AlInB2Sb4 (P-4m2, no. 115) (under biaxial strain of -1% in the (110) plane) was studied in GGA-PBE, where its near-Fermi-level density of states (DOS, window half-width ≈ 0.4 eV) equals 0.130 states/eV per atom, its energy relative to the unstrained structure equals 1.547 meV/atom and its average in-plane normal stress (+ tensile, − compressive) equals -1.014 GPa.
TiNiGe2 (Pmn21) was studied in r2SCAN meta-GGA, where its V/N equals 14.7 Å³ per atom.
Within GGA-PBE, K5RbS6 (Amm2, no. 38) is found to have an effective mass of electrons of 0.53 m0.
anatase-type ZrO2 (I41/amd) was studied in GGA-PBEsol (remark: without LO-TO splitting), where its ω_max(Γ) equals 616 cm⁻¹. When ZrO2 (monoclinic, P21/c) is measured, the highest zone-centre phonon is 757 cm⁻¹ (highest Raman-active mode, Raman spectroscopy).
NbSeTe (P3m1) (-3.6% biaxial strain in the (0001) plane) was studied in PBE+D3(BJ), where its V/N equals 22.0 Å³ per atom.
anti-Ruddlesden-Popper Sr4Sb2O was studied in GGA-PBEsol, where its E_form equals -1.75 eV/atom.
Within HSE06 hybrid DFT, a 2D sheet of AsSbSTe2 is found to have a computed direct gap Eg,dir of 1.481 eV.
Within r2SCAN meta-GGA, Ba2ZrSnO6 (P4/mmm, no. 123) is found to have a directionally averaged hole effective mass (harmonic mean) of 1.447 m0.
Al2InGaO6 (R3, no. 146) was studied in HSE06@PBE, where its computed direct gap Eg,dir equals 5.084 eV.
Hf5SiN8 (R-3m, no. 166) was studied in HSE06@PBE, where its computed E_gap equals 2.24 eV.
Within PET-OMat-S (machine-learned potential), CoPd3Fe2 (Amm2, no. 38) (remark: without LO-TO splitting) is found to have an ω_max(Γ) of 237 cm⁻¹.
In5BSbPAs4 (Pm, no. 6) was studied in PET-OMat-S (machine-learned potential) (remark: without LO-TO splitting), where its ω_max(Γ) equals 557 cm⁻¹.
CaCu2Si2 (I4/mmm, no. 139) was studied in GGA-PBE, where its V/N equals 16.5 Å³ per atom. Experiment gives it a volume of 16.32 Å³/atom (diffraction).
Within GGA-PBEsol, ordered Al0.8Ga0.2N (R-3m, no. 166) is found to have an effective mass of electrons of 0.42 m0.
ScBN2 (Cm, no. 8) (under biaxial strain of -1% in the (001) plane) was studied in GGA-PBE (remark: doubtful), where its directionally averaged hole effective mass (harmonic mean) equals 0.792 m0.
Ti2Si3C5 (R3m, no. 160) was studied in GGA-PBEsol, where its effective mass of electrons equals 0.70 m0.